DFT results

Formula, Space group, System, Theory, Remark, Result, experimental value
LaCrSi2, Cmcm, -, r2SCAN, not the ground state, density of states within about 0.2 eV of the Fermi energy 0.389 states/eV per atom; spin polarization around the Fermi energy -35.11 %; largest single-site spin moment (m_max) 2.955 μB, -
BaZnGe, P4/nmm, -, SG4, -, volume per atom 25.4 Å^3/atom, BaZnGe (P63/mmc): volume 27.68 Å³/atom (diffraction)
elemental manganese, Fm-3m, -, TM, -, theoretical bandgap 0.00 eV, "Mn (P4132): band gap 0 eV (a metal, no gap)"
fluorite-type SnO2, Fm-3m, -, SCAN+rVV10, -, energy relative to the Pnma phase 92.91 meV atom⁻¹, -
Pb2SnSSe2, P-3m1, -1% biaxial strain in the (10-10) plane, PBEsol, without LO-TO splitting, highest Γ-point phonon frequency 205 cm^-1, -
Hg₂Zn₂Se₃Te, Cm, "(001) biaxial strain, ε = -2.4%", PBEsol, -, lowest q = 0 optical phonon frequency ν_opt (minus sign if imaginary) 18.47 cm^-1, -
BaCaAlAu₂, I-4m2, -, PBEsol, -, bulk modulus K 54 GPa, -
layered hexagonal MgMoN₂, -, at 6 gigapascals, r2SCAN, without LO-TO splitting, highest Γ-point phonon frequency 814 cm^-1, -
AgRhCuSi, F-43m, on the lattice of IrRhCuSi, PBEsol, -, density of states within about 0.2 eV of the Fermi energy 0.430 states/eV per atom; ⟨vF⟩ 7.505 10⁵ m/s; direction-averaged Drude plasma frequency 7.576 eV; directionally averaged resistivity–mean free path product 7.159 10⁻¹⁶ Ω m², -
Rh₂PtIn, I4/mmm, -, PBEsol, -, E_form -0.20 eV atom⁻¹, -
W₂MoPt, P4/mmm, -, PBEsol, -, volume per atom 15.3 Å^3/atom, -
RbAuS, Cmcm, -, r2SCAN+D4, doubtful: it includes the strain energy of another functional's geometry, E_form -0.89 eV atom⁻¹, -
V3B4, Immm, +1% uniaxial strain along [100], SOGGA11, -, density of states within about 0.2 eV of the Fermi energy 0.471 states/eV per atom; energy relative to the unstrained structure 1.354 meV atom⁻¹; σ_uniaxial (tensile > 0) 5.169 GPa, -
CsGaPH, P3m1, -, PBEsol, -, static dielectric constant ε0 11.5, -
CsRbZn₂P₂, P-3m1, -, LDA, -, directionally averaged hole effective mass (harmonic mean) 0.157 m_0, -
copper(I) tetracyanoborate, P-43m, "(111) biaxial strain, ε = -1.2%", HISS, -, theoretical smallest direct gap 5.617 eV, -